Calculated properties

Within HSE, SnP<sub>2</sub>S<sub>6</sub> (space group R3) is found to have a theoretical VBM–CBM gap of 2.02 eV. When SnP2S6 (R3) is measured, the band gap is 2.3 eV (layered rhombohedral R3, single crystal, UV-Vis-NIR transmission).
the B33 ZrCo (010) surface was studied in r²SCAN, where its work function equals 3.75 eV.